When wurtzite MgO (space group P63mc) (at 3 GPa) is calculated with GW (G₀W₀@PBE), the theoretical band-gap energy is 5.81 eV. Experiment gives MgO (Fm-3m) at ambient pressure a band gap of 7.8 eV (direct).

We ran PET-OMat-S (machine-learned potential) on Ag3 In1 (space group #164) (-2.4% biaxial strain in the (0001) plane) and found that its cell volume per atom is 19.1 Å³/atom. Experimentally, unstrained Ag3 In1 (Pm-3m) has a volume of 17.79 Å³/atom (diffraction).

We ran SCAN on Hf3 O8 Zr1 (space group #38) and found that its conduction-band effective mass is 0.90 m_e.

When Mo1 N2 W1 (space group #25) is calculated with DFT-LDA, the density of electronic states g(E) within roughly 0.2 eV on either side of the Fermi level is 0.515 states/eV per atom.

We ran r2SCAN meta-GGA on TiSiO4 (space group P21) (on the lattice of SiGeO4) and found that its mean nearest-neighbor separation is 1.647 Å and its average distance from the Ti site to its 4 nearest neighbors is 1.802 Å.

We ran DFT (PBEsol) on Pt6 Si6 Ti1 (space group #191) (at 10 GPa) and found that its cell volume per atom is 14.5 Å³/atom.

We ran DFT (PBE) on Co4 Fe2 Mn1 Ni5 (space group #47) and found that its total magnetic moment per atom is 1.36 Bohr magnetons per atom.

When Ba2 O9 Sr1 Ti3 (space group #65) (-1.6% uniaxial strain along [100]) is calculated with r2SCAN meta-GGA, the unit-cell parameter a is 5.528 Å, the cell parameter along the b axis is 16.89 Å, the cell parameter along the c axis is 3.987 Å, the density ρ is 5.799 g/cc, the mean nearest-neighbor separation is 2.132 Å and the minimum first-shell distance around O is 1.960 Å.